Computed values

According to r2SCAN meta-GGA, TaMoSi2N5 (R3m) has a calculated E_gap of 0.0 eV.

According to r2SCAN meta-GGA, Lu2Hf2O7 (C2/m) has a density of 7.92 g/cc, an energy relative to competing phases of 129 meV/atom and a cohesive energy of the solid of 7.47 eV/atom. When Lu2Hf2O7 (disordered fluorite, Fm-3m) is measured, the density is 9.4 g/cm³ (approximate value).

According to r2SCAN meta-GGA, Th3ScAl8 (P6/mmm) has a magnetic moment per atom of 0.0 μ_B/atom.

At the HSE06 hybrid DFT level, AlIrTa2O8 (P2) shows an enthalpy of formation of -2.5 eV/atom.

At the r2SCAN meta-GGA level, the (11-20) surface of Be19SiS19 (P3) shows a surface energy per unit area of 0.8 J/m^2.

At the DFT (PBEsol) level, W4Ir4In3Ga (P-43m) shows an enthalpy of formation of 0.1 eV/atom.

At the r2SCAN meta-GGA level, CaAl2ThO6 (P2_1/m) shows a magnetic moment per atom of 0.0 μ_B/atom.

According to r2SCAN+rVV10, NaFe2SbO4(SO4)2 (P-1) has a bulk modulus of 46 GPa.

At the r2SCAN meta-GGA level, Ir6GaSn2B3 (P-62m) shows a density of 14.08 g/cc, an energy relative to competing phases of 28 meV/atom, a cohesive energy of the solid of 6.15 eV/atom and an electronic DOS g(EF) of 0.33 per eV per atom.

At the r2SCAN's harmonic phonons level, ZnO (F-43m) shows a zero-point renormalization of the band gap at fixed lattice parameters (r2SCAN phonons) of -199 meV and a band gap renormalization at room temperature (fixed lattice, r2SCAN phonons) of -270 meV.

According to r2SCAN meta-GGA, PbTeO3 (C2/c) has a mean atomic volume of 18 Å3/atom. When it is measured, the volume is 17.46 Å³/atom (295 K, diffraction).

At the r2SCAN+rVV10 level, InAl2Sb3 (P3m1) shows an enthalpy of formation of -0.2 eV/atom.

According to r2SCAN+D4, TaS5 (P2_1/m) has a density of 4.37 g/cc, an energy relative to competing phases of 101 meV/atom and an electronic DOS g(EF) of 0.27 per eV per atom.

At the HSE06 hybrid DFT level, GaCrSiO5 (P-1) shows a calculated E_gap of 4.9 eV.

According to r2SCAN meta-GGA, Si29Te (I-4) has a mean atomic volume of 21 Å3/atom.

At the r2SCAN+rVV10 level, Bi(SO3)F (P2_1/m) shows a magnetic moment per atom of 0.0 μ_B/atom.

According to HSE06 hybrid DFT, MnV2Se3 (P6_3/mcm) has a calculated E_gap of 2.8 eV.

At the r2SCAN meta-GGA level, BaLa2Cu2O7 (I4/mmm) shows a density of 6.99 g/cc, an energy relative to competing phases of 6 meV/atom and a cohesive energy of the solid of 5.50 eV/atom.

According to the study of adsorption in BEEF-vdW (on RPBE's structures), the (001) Li7Ta11N16 surface (P2/m) (slab: large) has a Bayesian error estimate σ for the adsorption energy of hydrogen (BEEF-vdW) of 0.18 eV.

According to r2SCAN meta-GGA, Pd5SnP (P4/mmm) has a mean atomic volume of 16 Å3/atom.

At the r2SCAN+rVV10 level, CdS2 (Pbca) shows a mean atomic volume of 21 Å3/atom.

According to r2SCAN meta-GGA, MgPdWO6 (P312) has an enthalpy of formation of -1.8 eV/atom.

At the a learned potential, on slabs that it relaxed and DFT didn't level, MgAs2O5 (P-1) shows a Wulff-averaged surface energy from slabs optimized by a machine learning interatomic potential without DFT relaxation of 0.43 J/m^2, an area fraction of the dominant facet family in the Wulff shape (MLIP-relaxed slabs, no DFT relaxation) of 44 %, an equilibrium crystal shape (ECS) flatness (slabs relaxed by ML potential, not DFT) of 1.34, a Wulff shape elongation (MLIP-relaxed slabs, no DFT relaxation) of 1.21 and a Wulff shape sphericity (MLIP-relaxed slabs, no DFT relaxation) of 0.82.

At the r2SCANh level, TlIn4Al6IrO18 (P-31m) shows a mean atomic volume of 11 Å3/atom.

According to r2SCAN+U+rVV10, CuMoO4 (C2/m) has a site magnetic moment (max.) of 0.69 Bohr magnetons, a magnetization of 0.00 T and an energy by which FM order is favored over the best competing order of -49 meV per magnetic atom.

According to HSE06 hybrid DFT, ZnCoS2 (I-42d) has a calculated E_gap of 3.2 eV.

At the r2SCAN+rVV10 level, GeAsSe (Pnna) (remark: no self-trapped carrier was found) shows a self-trapping energy EST of a hole of 0.00 eV.

According to r2SCAN+rVV10, BaLu2Hf4S12 (C2/m) has a shear modulus μ of 20 GPa and an elastic modulus of 48 GPa.

According to HSEsol, NaMg15Zn15GaTe32 (P1) has a calculated E_gap of 2.2 eV.

At the r2SCAN meta-GGA level, the (100) Mg3GeN surface (Pm-3m) shows a surface energy per unit area of 0.9 J/m^2.

At the DD-r2SCANH with spin-orbit coupling level, GaTe (R3m) shows a calculated E_gap of 1.4 eV. When GaTe (monoclinic layered, C2/m) is measured, the band gap is 1.66 eV (photoluminescence).

At the HSE06 with spin-orbit coupling where it matters, at 300 K level, hexagonal Be3N2 shows a hole density-of-states effective mass (HSE06) of 1.63 m_0.